Computed values

Q: What does TASK give for Li2GeMoO6 (R3)?
A: The calculated band gap is 3.14 eV.

Task: estimate the DFT-PBE result for BaNa (Pm-3m).
Answer: net moment 0.00 μB/atom

Q: What does DFT (r2SCAN) give for PaBiO4 (R-3m)?
A: The net moment is 0.00 μB/atom.

Task: estimate the r²SCAN+rVV10 result for SnZn2Pt2Sb (P-4m2).
Answer: energy of formation -0.46 eV/atom

Q: What does the Bethe-Salpeter equation (on r²SCAN's bands) give for ZrIn2Cl6 (Fm-3m)?
A: The binding energy of the lowest singlet exciton by the Bethe-Salpeter equation is 0.649 eV, the height of the first bright exciton above the lowest singlet is 220 meV, the total oscillator strength of the first bright exciton is 0.60 per nm³, the best-polarised oscillator strength of the first bright exciton is 0.6 per nm³ and the height of the lowest singlet exciton above the lowest triplet is 61.5 meV.

Task: estimate the r²SCAN+rVV10, for the best-conducting or the mean polarisation result for Sc4LiSe5 (I4/m).
Answer: energy of the lowest plasmon for the best-conducting or the mean polarisation 1.96 eV

Q: What does r²SCAN+rVV10 give for AgCsICl (Cmc21)?
A: The calculated least direct gap is 2.90 eV.

Q: What does DFT (r2SCAN) give for Bi4Pb3Sr (Pm-3m)?
A: The energy of formation is -0.08 eV/atom.

Task: estimate the r²SCAN+rVV10 result for NaBa2O (Cmme).
Answer: density 2.93 g/cm³, energy above competing phases -7 meV/atom, cohesive energy 3.54 eV/atom and states at Fermi level 0.49 per eV per atom

Task: estimate the DFT (r2SCAN) result for Cs3AsO4 (cesium orthoarsenate) (I-42m).
Answer: density 4.57 g/cm³, energy above competing phases 67 meV/atom and cohesive energy 3.83 eV/atom

Task: estimate the r²SCAN+rVV10 result for Os2VGa (Fm-3m).
Answer: density 15.41 g/cm³, energy above competing phases -39 meV/atom, cohesive energy 6.61 eV/atom and states at Fermi level 0.17 per eV per atom

Task: estimate the hybrid DFT (HSE06) result for GaSbO4 (gallium antimonate) (Pmc21).
Answer: net moment 0.00 μB/atom

Task: estimate the DFT-PBEsol result for LiYPt2 (Fm-3m) (wavelength: 633, thickness: 10).
Answer: least plasma energy over polarisations 4.88 eV, ratio of the second-greatest to the greatest of the three principal plasma energies 1, reflectance at 633 nm 71 %, plasmonic quality −ε1/ε2 at 633 nm 1.10, lightness L* 84 and redness a* 0.00

Q: What does DFT (r2SCAN) give for Zr2Cd5S4Cl10 (P-3m1)?
A: The mean electron mass is 0.95 m_e.

Q: What does linear response in PBEsol give for Be5Lu (P6/mmm)?
A: The electron-phonon coupling λ is 0.38.

Q: What does r²SCAN+rVV10 give for HfSb (P63/mmc)?
A: The energy of formation is -0.60 eV/atom.

Q: What does DD-r²SCANH give for CaTiO3 (P4/mbm)?
A: The calculated band gap is 3.86 eV.
As measured, CaTiO3 (orthorhombic perovskite, Pnma) has a band gap of 3.5 eV.

Task: estimate the DFT (r2SCAN) result for Mg2SrF6 (P-31m).
Answer: calculated band gap 7.99 eV

Q: What does DFT (r2SCAN) give for TcAlGe (P4/nmm)?
A: The calculated band gap is 0.58 eV.

Task: estimate the DFT-PBE result for LaAlGe (lanthanum aluminum germanide) (I41md).
Answer: density 5.58 g/cm³, energy above competing phases -63 meV/atom, cohesive energy 4.51 eV/atom and states at Fermi level 0.16 per eV per atom

Q: What does DFT (r2SCAN) give for HfMgNaH5 (P3m1)?
A: The energy of formation is -0.31 eV/atom.

Q: What does r²SCAN+rVV10 give for Tl5Cs3 (P4/mmm)?
A: The energy of formation is -0.13 eV/atom.

Task: estimate the r²SCAN+rVV10, from the optical spectrum result for BaSbF (P4/nmm).
Answer: plasma energy of the free electrons 5.33 eV

Task: estimate the DFT (r2SCAN) result for FeCuSmBaO5 (P4mm).
Answer: volume 13.1 Å³/atom

Task: estimate the r²SCAN+rVV10 result for LaBF6 (P21).
Answer: volume 12.8 Å³/atom

Task: estimate the DFT (r2SCAN) result for GaRaBO4 (I-4).
Answer: volume 14.7 Å³/atom

Task: estimate the DFT (r2SCAN) result for CoReSi (P4/nmm).
Answer: net moment 0.00 μB/atom

Q: What does Boltzmann equation in PET-MAD, on a structure that the potential relaxed and DFT didn't give for delafossite silver cobalt oxide (R-3m) (temperature: 300)?
A: The mean lattice thermal conductivity at 300 K by the Boltzmann equation in a learned potential is 74.67 W/(m K), the lattice thermal conductivity in its best direction at 300 K by the Boltzmann equation in a learned potential is 93.61 W/(m K), the lattice thermal conductivity in its worst direction at 300 K by the Boltzmann equation in a learned potential is 36.79 W/(m K), the ratio of the best direction's lattice thermal conductivity to the worst's at 300 K by the Boltzmann equation in a learned potential is 2.54, the mean lattice thermal conductivity with one isotope of each element at 300 K by the Boltzmann equation in a learned potential is 75.85 W/(m K) and the mean width of the phonons, as a share of their frequency, at 300 K by the Boltzmann equation in a learned potential is 0.4 %.

Task: estimate the r²SCAN+D4 result for Ga4P3SCl (Pnma) (remark: or more).
Answer: hole mass in the heaviest direction 50 mₑ

Q: What does DFT (r2SCAN) give for Si3P2 (P3m1)?
A: The electronic permittivity by r2SCAN is 8.72.

Task: estimate the r²SCAN+rVV10 result for BiSr3Br3 (Pm-3m).
Answer: volume 38.0 Å³/atom

Task: estimate the r²SCAN, with a core hole result for TbNi2CuSi6 (P4/nmm) (element: Ni).
Answer: mean Ni 2p3/2 binding energy with a core hole 854.36 eV and range of the Ni 2p3/2 binding energies over the sites 0.27 eV